According to RPBE, a (11-1)-oriented monoclinic Ca2InRh2 surface in C2/c has an adsorption energy of N by RPBE of -0.05 eV.

According to r²SCANh, orthorhombic O5TiW in Pnma has a net moment of 0.00 μB per atom.

According to r²SCAN+rVV10, the (121) surface of Mg2MnN2 in Ibam has a surface energy of 1.20 J/m².

At the r²SCAN level, tetragonal Bi2NaTa9 in P4/mmm shows a shear modulus of 35 GPa and a Young's modulus of 95 GPa.

According to r²SCAN, the (11-1) surface of AgTaO3 in C2/m (remark: perhaps lowered by a distortion) has a surface energy of 0.80 J/m².

According to r²SCAN, In2Ti4N3 in P-3m1 has a density of 6.54 g/cm³, an energy above competing phases of 55 meV/atom, a cohesive energy of 5.57 eV/atom and a states at Fermi level of 0.44 per eV per atom.

At the r²SCAN level, trigonal GaGe2Ru3 in P-3m1 shows a volume of 13.5 Å³ per atom.

According to r²SCAN, trigonal N3SrTh2 in P-3m1 has a bulk modulus of 139 GPa.

According to r²SCAN+rVV10, monoclinic BeCd2MgS4 in Pc has a bulk modulus of 70 GPa.

At the HSE level, rhombohedral AsIn3Se3 in R3m shows a calculated band gap of 1.38 eV.

According to the study of a defect (r²SCAN, against HSE06's band edges, with one trapped carrier's self-interaction removed), the H_i defect in ferroelectric LiNbO3 in R3c has a defect's formation energy in mid-gap, under the growth that favours it of -0.10 eV.

According to r²SCAN, orthorhombic F24HfK3RhSb3 in Pmm2 (remark: the magnetic order is undecided) has a largest atomic moment of 2.14 μB and a magnetisation of 0.07 T.

According to r²SCAN, monoclinic Cl5RhSn in P21 has a volume of 29.9 Å³ per atom.

At the HSE level, triclinic F27Nb4Sc4 in P-1 shows a calculated least direct gap of 0.63 eV.

At the r²SCAN level, a (100)-oriented type-I clathrate Ba4Si20Zn3 surface shows a surface energy of 0.94 J/m².

According to HSE, rhombohedral Ga3Li3N4 in R3m has a net moment of 0.00 μB per atom.

According to r²SCANh, triclinic La3O21Rb3ReTa5 in P1 has a calculated band gap of 1.78 eV.

At the r²SCAN level, the (100) surface of MgTaIrZn in F-43m shows a surface energy of 1.83 J/m².

At the r²SCAN level, tetragonal Nb4SbSi2Ti in I4/mcm shows an energy of formation of -0.68 eV per atom.

According to r²SCAN, Cs2BeAlTiO4(AsO4) in Pc has a density of 3.91 g/cm³, an energy above competing phases of 24 meV/atom and a cohesive energy of 5.35 eV/atom.

According to r²SCAN, the (001) surface of KHf2S4 in P21/m has a surface energy of 0.30 J/m².

According to r²SCAN, CaW6O12 in R-3 has a calculated least direct gap of 1.63 eV.

According to r²SCAN, a (041)-oriented orthorhombic B3BeLaRe surface in Pbam has a surface energy of 2.00 J/m².

At the HSE level, MgZn3O4 in Pmn21 shows a calculated least direct gap of 3.23 eV. In experiments on MgZn3O4 (alloy, P63mc), the band gap is 3.83 eV (film, optical absorption).

According to r²SCAN, a (100)-oriented monoclinic KNbS4Sc2 surface in P2/c (remark: perhaps lowered by a distortion) has a surface energy of 0.75 J/m².

According to r²SCAN, Cu2WTe2Se2 in Fmm2 has a bulk modulus of 20 GPa.

According to r²SCAN, La4CuGaAs2F2 in C2/m has an energy of formation of -2.07 eV per atom.

According to r²SCAN, tetragonal Fe4MoSb4 in I4/m has a bulk modulus of 66 GPa.

According to the study of adsorption in HSE06 (starting from r²SCAN's structures), a (0001)-oriented trigonal B12Hg2Ta3Ti4 surface in P-3m1 has an adsorption energy of O by HSE06 of 2.30 eV.

At the r²SCAN level, cubic GaRu3Sc4 in Im-3m shows a density of 6.83 g/cm³, an energy above competing phases of 44 meV/atom, a cohesive energy of 5.35 eV/atom and a states at Fermi level of 0.56 per eV per atom.

At the r²SCAN+rVV10 level, monoclinic AlGaS3 in Cc shows a density of 2.99 g/cm³, an energy above competing phases of 15 meV/atom and a cohesive energy of 4.23 eV/atom.

According to r²SCAN, trigonal CLiSc2 in P3m1 (remark: the magnetic order is undecided) has a largest atomic moment of 0.50 μB, a magnetisation of 0.13 T and a size of the spin polarisation at Fermi level of 16 %.